Q: What does HSE06 give for diyttrium trisulfide (Y2S3) [Fddd]?
A: The calculated bandgap energy is 2.72 eV.
As measured, Y2S3 (monoclinic, P21/m) has a band gap of 2.58 eV.

Task: estimate the HSE06 result for TaCuO2I2 [Cmcm].
Answer: calculated bandgap energy 0.70 eV

Q: What does r2SCAN give for ZnNi3 [Pm-3m]?
A: The calculated bandgap energy is 0.00 eV.

Q: What does r2SCAN give for CuRhTeSe3 [Pm]?
A: The calculated bandgap energy is 0.00 eV.

Q: What does r2SCAN give for PrBi6Te [P4/nmm] (remark: 4f levels left out)?
A: The calculated bandgap energy is 0.00 eV.

Task: estimate the HSE06 result for Ni2SrP4 [Fddd].
Answer: calculated bandgap energy 0.00 eV

Q: What does HSE06 give for RbBi2F7 [Cmm2]?
A: The calculated bandgap energy is 5.47 eV.

Task: estimate the HSEsol result for CsAuTe [I4/mmm].
Answer: calculated bandgap energy 1.86 eV

Q: What does HSE06 give for MgF2 [I4/mmm]?
A: The calculated bandgap energy is 8.65 eV.
When MgF2 (P42/mnm) is measured, the band gap is 12.4 eV (reflectance).

Q: What does r2SCAN give for Sn5Ni2KAs3 [R3m]?
A: The calculated bandgap energy is 0.00 eV.

Task: estimate the HSE06 result for Ba3AsAt3 [I4_132].
Answer: calculated bandgap energy 2.21 eV

Task: estimate the r2SCAN result for Li4TlRuO6 [C2].
Answer: calculated bandgap energy 1.33 eV

Task: estimate the HSE06 result for calcium digermanide (CaGe2) [P-3m1].
Answer: calculated bandgap energy 0.00 eV

Task: estimate the HSE06 result for AlB3O6 [P21/c].
Answer: calculated bandgap energy 7.09 eV

Task: estimate the HSE06 result for KAlH4 [Cmcm].
Answer: calculated bandgap energy 6.29 eV

Q: What does PBE give for CrRh2Sb [I4/mmm]?
A: The calculated bandgap energy is 0.00 eV.

Q: What does r2SCAN give for MnThSiN [P4/nmm]?
A: The calculated bandgap energy is 0.00 eV.

Task: estimate the HSE06 result for TiBaN2 [Cmce].
Answer: calculated bandgap energy 2.25 eV

Task: estimate the GW (G₀W₀@r2SCAN) result for MgS4 [C2].
Answer: calculated bandgap energy 3.63 eV

Task: estimate the PBE result for Pt3Th3Sb4 [I-43d].
Answer: calculated bandgap energy 0.81 eV

Q: What does HSE06 give for lanthanum tungsten nitride (LaWN3) [Pna2_1]?
A: The calculated bandgap energy is 1.44 eV.
As measured, LaWN3 (R3c) has a band gap of 1.2 eV (powder).

Task: estimate the HSEsol result for Ag2BaSe2 [P-3m1].
Answer: calculated bandgap energy 1.51 eV

Task: estimate the HSE06 result for Mn3Na2Cl8 [R-3m].
Answer: calculated bandgap energy 5.08 eV

Task: estimate the r2SCAN result for hexasodium disilicate (Na6Si2O7) [P1] (non-spin-polarized).
Answer: calculated bandgap energy 3.78 eV